{"compound": "Ag2S (silver sulphide)", "space_group": "P212121, No. 19", "method": "r²SCAN+rVV10", "average volume per atom [Å³/atom]": 17.9, "measured": "Ag2S (P21/c): volume 18.95 Å³/atom (diffraction)"}
{"compound": "BiCdClS2", "space_group": "Pnma, No. 62", "method": "r²SCAN+rVV10", "crystallographic density D_x [g/cc]": 5.93, "energy relative to the most stable decomposition products [meV/atom]": -31, "atomization energy per atom [eV atom⁻¹]": 3.09}
{"compound": "C2Nb2Zr", "space_group": "Immm, No. 71", "method": "r²SCAN", "average volume per atom [Å³/atom]": 14.2}
{"compound": "Cu16Mg7Sn8Te32Ti", "space_group": "I-42m, No. 121", "method": "r²SCAN+rVV10", "average volume per atom [Å³/atom]": 29.5}
{"compound": "ZrTi2C2", "space_group": "R-3m", "method": "LDA", "average volume per atom [Å³/atom]": 12.8}
{"compound": "Ni3B", "space_group": "Pnma", "system": "(201) surface, no spin", "method": "r²SCAN", "surface energy [J m⁻²]": 2.58}
{"compound": "Zn3(BO3)2 (zinc orthoborate)", "space_group": "P-1, No. 2", "method": "HSE", "calculated bandgap energy [eV]": 4.85}
{"compound": "sulphotsumoite (Bi3STe2)", "method": "HSE", "calculated direct gap E_g^dir [eV]": 0.16}
{"compound": "Au3HgSr2", "space_group": "Cm, No. 8", "method": "r²SCAN+rVV10", "crystallographic density D_x [g/cc]": 10.74, "energy relative to the most stable decomposition products [meV/atom]": 7, "atomization energy per atom [eV atom⁻¹]": 3.39, "Fermi-level density of states [per eV per atom]": 0.42}
{"compound": "Fe8Ga7O48PdTe8", "space_group": "C2, No. 5", "system": "(0 0 1) face", "method": "r²SCAN", "remark": "may be polar", "surface energy [J m⁻²]": 1.72}
{"compound": "Hg4Mg7S16SnZn4", "space_group": "I-4, No. 82", "method": "r²SCANh", "calculated bandgap energy [eV]": 0.93}
{"compound": "CaCrFeLaO6", "space_group": "Pc, No. 7", "method": "r²SCAN", "crystallographic density D_x [g/cc]": 5.62, "energy relative to the most stable decomposition products [meV/atom]": 31, "atomization energy per atom [eV atom⁻¹]": 5.85}
{"compound": "chalcopyrite silver aluminium sulfide", "method": "evGW0", "calculated bandgap energy [eV]": 3.67, "measured": "band gap 3.19 eV (single crystal, 300 K, thermoreflectance)"}
{"compound": "Li6O6RbTa", "space_group": "R-3m, No. 166", "method": "r²SCAN", "average volume per atom [Å³/atom]": 10.1}
{"compound": "BaTa2O6 (barium metatantalate)", "space_group": "Pbam, No. 55", "method": "HSE", "calculated direct gap E_g^dir [eV]": 5.08, "calculated band gap with SOC [eV]": 4.45, "measured": "BaTa2O6 (orthorhombic): band gap 4.1 eV; BaTa2O6 (tetragonal, P4/mbm): band gap 3.8 eV"}
{"compound": "B6TaZr2", "space_group": "P6/mmm, No. 191", "method": "r²SCAN", "shear modulus G [GPa]": 232, "Young's modulus of elasticity [GPa]": 539}
{"compound": "As23Cd12Rh", "space_group": "P1, No. 1", "system": "(0 1 -1) face", "method": "r²SCAN+rVV10", "surface energy [J m⁻²]": 0.67}
{"compound": "AsGe2Pd8", "space_group": "R-3c, No. 167", "system": "(10-11) face", "method": "r²SCAN", "surface energy [J m⁻²]": 1.30}
{"compound": "Sc2Mg2Ni", "space_group": "I4/mmm", "method": "r²SCAN", "shear modulus G [GPa]": 32, "Young's modulus of elasticity [GPa]": 82}
{"compound": "FeIn31Se16Sn16", "space_group": "P2, No. 3", "method": "r²SCAN+rVV10", "magnetic moment per atom [Bohr magnetons per atom]": 0.05}
{"compound": "O8SrTe3", "space_group": "P42/m, No. 84", "method": "HSE06+D3", "calculated bandgap energy [eV]": 3.93}
{"compound": "AgInMgSe3", "space_group": "C2221, No. 20", "system": "(1 3 0) face", "method": "r²SCAN+rVV10", "surface energy [J m⁻²]": 0.52}
{"compound": "Nb2SeTe2", "space_group": "C2/m, No. 12", "method": "r²SCAN+rVV10", "formation energy per atom [eV atom⁻¹]": -0.71}
{"compound": "Ce2InO2", "space_group": "I4/mmm, No. 139", "method": "r²SCAN", "magnetic moment per atom [Bohr magnetons per atom]": 0.00}